First-principles data

When AuInSn (space group F-43m) is calculated with GGA-PBEsol, the lowest ω_opt(Γ) (< 0 if imaginary) is 114.0 cm-1, the total EPC strength λ is 0.436 and the 300 K electron mean free path is 11.53 nm.
We ran optB86b-vdW on W4TaHf (space group #65) and found that its volume per atom is 16.9 Å3/atom.
We ran MACE-MPA-0 (machine-learned potential) on SnInAg6 (space group #187) and found that its isotropic shear modulus μ (Hill approximation) is 19.51 GPa, its E_VRH is 53.12 GPa, its elastic modulus C11 is 89.75 GPa, its elastic modulus C12 is 53.77 GPa, its elastic modulus C13 is 48.71 GPa and its elastic modulus C33 is 93.22 GPa.
We ran PBEsol+DMFT on Al2MoW (space group #47) and found that its largest local d moment surviving at long times in the paramagnet is 0.101 Bohr magnetons, its maximum instantaneous local moment of a d shell is 1.719 Bohr magnetons and its quasiparticle mass enhancement is 1.064.
When PbTi3 (space group #63) is calculated with GGA-PBEsol, the lowest ω_opt(Γ) (< 0 if imaginary) is 57.22 cm-1.
When ZrSc2Al2 (space group #139) is calculated with TM, the volume per atom is 20.2 Å3/atom.
We ran bond-order (force field) on Cd3Se2Te (space group #156) (remark: without LO-TO splitting) and found that its highest-frequency Γ mode without LO–TO splitting is 219 cm-1.
When dolomite MgCaC2O6 (space group #148) (+1.5% strain along the [0001] axis, no transverse cell relaxation) is calculated with PET-OMAD-S (machine-learned potential), the strain energy per atom is 0.786 meV atom⁻¹ and the uniaxial normal stress (compression negative) is 1.558 GPa.
When 1T-HfS2 (uniaxial strain ∥ [11-20]: -4.5%) is calculated with r2SCAN+D3(BJ) (remark: without LO-TO splitting), the highest-frequency Γ mode without LO–TO splitting is 350 cm-1. Measurements on unstrained HfS2 (P-3m1) find a highest zone-centre phonon of 338 cm⁻¹ (Raman at room temperature).
When WV2S2Se4 (space group Cm) is calculated with rVV10, the density of states within about 0.2 eV of the Fermi energy is 0.408 states/eV per atom, the spin polarization near E_F is 6.35 %, the isotropic shear modulus μ (Hill approximation) is 27.84 GPa, the E_VRH is 69.97 GPa, the largest on-site spin moment is 0.795 Bohr magnetons and the Poisson's ratio ν_H in the Hill approximation is 0.257.
When W (space group Im-3m) (-0.5% uniaxial strain along [111]) is calculated with r²SCAN, the basal-plane resistivity scaling figure of merit (ρ_0λ) is 9.004 10⁻¹⁶ Ω m², the c-axis resistivity scaling figure of merit (ρ_0λ) is 8.966 10⁻¹⁶ Ω m², the strain energy per atom is 0.296 meV atom⁻¹ and the uniaxial normal stress (compression negative) is -1.503 GPa.
When NiMo (space group #11) is calculated with HSE06, the volume per atom is 12.7 Å3/atom.
When NbRb2CsSe3Te (space group #8) is calculated with r²SCAN, the CBM effective mass is 1.31 m0.
We ran r²SCAN on ScTi3Sb2P2 (space group P3m1) and found that its enthalpy of formation is -1.09 eV per atom.
We ran HSE06 on PtRh2V (space group #123) and found that its mean Fermi speed is 4.573 10⁵ m/s.
When Heusler Co2MnSb (space group Fm-3m) (at 3 GPa) is calculated with HSE06, the lowest ω_opt(Γ) (< 0 if imaginary) is 201.4 cm-1.